Volume, by material and method

C5H4INO (Pna21). Measurements give 13.10 Å³/atom (100 K, diffraction). Calculations give 12.82 Å³/atom with r²SCAN+rVV10.

RbMnSb (P4/nmm). Experiment gives 31.60 Å³/atom (diffraction). Calculations give 31.78 Å³/atom with DFT (PBE), 33.85 Å³/atom with PBE+U, 31.89 Å³/atom with DFT (r2SCAN), 29.74 Å³/atom with DFT (PBEsol), 27.59 Å³/atom with DFT (LDA), 33.4 Å³/atom with PET-OMat-S (machine-learned potential), 33.58 Å³/atom with SevenNet-0 (machine-learned potential) and 31.03 Å³/atom with r²SCAN+rVV10.

monoclinic Pb3(PO4)2 (C2/c). Measurements give 13.90 Å³/atom (298 K, diffraction), 13.94 Å³/atom (298 K, diffraction) and 13.93 Å³/atom (diffraction). Calculations give 14.28 Å³/atom with DFT (r2SCAN), 14.28 Å³/atom with r²SCANh, 13.71 Å³/atom with r²SCAN+rVV10 and 13.95 Å³/atom with vdW-DF3-opt2.

aluminogermanate sodalite Na4Al3Ge3O12Br. In the lab it is 16.35 Å³/atom (diffraction). Calculations give 16.33 Å³/atom with DFT (r2SCAN).

K2TeClF5 (P21/c). Experiment gives 19.96 Å³/atom (diffraction). Calculations give 19.66 Å³/atom with DFT (r2SCAN).

Sb2O3 (Pccn). Measurements give 16.56 Å³/atom (diffraction) and 16.50 Å³/atom (diffraction). Calculations give 17.95 Å³/atom with DFT (PBE), 17.85 Å³/atom with hybrid DFT (HSE06), 16.28 Å³/atom with DFT (PBEsol), 16.29 Å³/atom with r²SCAN+U+rVV10, 16.51 Å³/atom with rev-vdW-DF2, 17.07 Å³/atom with r²SCANh, 17.12 Å³/atom with DFT (r2SCAN) and 15.92 Å³/atom with DFT (LDA).

Ho6FeSb2 (P-62m). In the lab it is 26.04 Å³/atom (diffraction). Calculations give 26.55 Å³/atom with DFT (r2SCAN) and 26.12 Å³/atom with r²SCAN+rVV10.

C6H5IO (P212121). In the lab it is 12.66 Å³/atom (208 K, diffraction). Calculations give 12.02 Å³/atom with r²SCAN+rVV10.

C16H13NO2 (P-1). Measurements give 8.84 Å³/atom (150 K, diffraction). Calculations give 8.233 Å³/atom with PBEsol+D3(BJ), 8.98 Å³/atom with r²SCAN+rVV10 and 8.637 Å³/atom with rVV10.

pseudowollastonite (CaSiO3) (C2/c). In the lab it is 13.28 Å³/atom (diffraction). Calculations give 13.3 Å³/atom with PBE0 and 13.2 Å³/atom with DFT (r2SCAN).

Na2PdP2O7 (C2/c). In the lab it is 12.96 Å³/atom (diffraction). Calculations give 12.92 Å³/atom with DFT (r2SCAN) and 12.53 Å³/atom with r²SCAN+rVV10.

L21 Co2VSn. Experiment gives 13.37 Å³/atom (diffraction) and 13.46 Å³/atom (diffraction). Calculations give 13.61 Å³/atom with PET-OMat-S (machine-learned potential), 13.07 Å³/atom with DFT (PBEsol), 13.65 Å³/atom with PW91, 13.67 Å³/atom with SevenNet-0 (machine-learned potential), 13.62 Å³/atom with DFT (PBE), 13.48 Å³/atom with hybrid DFT (HSE06), 13.33 Å³/atom with DFT (r2SCAN) and 13.44 Å³/atom with MACE-MPA-0 (machine-learned potential).

CBrF3 (P21/c). Experiment gives 17.63 Å³/atom (2 K, diffraction). Calculations give 16.76 Å³/atom with r²SCAN+rVV10.

HoOCl (P4/nmm). Experiment gives 16.68 Å³/atom (diffraction). Calculations give 16.59 Å³/atom with DFT (r2SCAN), 16.23 Å³/atom with r²SCAN+rVV10, 16.98 Å³/atom with DFT (PBE) and 16.34 Å³/atom with r²SCAN+D4.

C2H3AgN4 (C2/c). In the lab it is 10.69 Å³/atom (296 K, diffraction) and 10.51 Å³/atom (298 K, diffraction). Calculations give 10.01 Å³/atom with r²SCAN+rVV10.

Cs2MnSnTe4 (Fddd). Measurements give 41.67 Å³/atom (diffraction). Calculations give 44.15 Å³/atom with DFT (PBE), 39.49 Å³/atom with DFT (PBEsol), 44.5 Å³/atom with MACE-MPA-0 (machine-learned potential), 44.72 Å³/atom with SevenNet-0 (machine-learned potential), 46.53 Å³/atom with BLYP and 41.02 Å³/atom with r²SCAN+rVV10.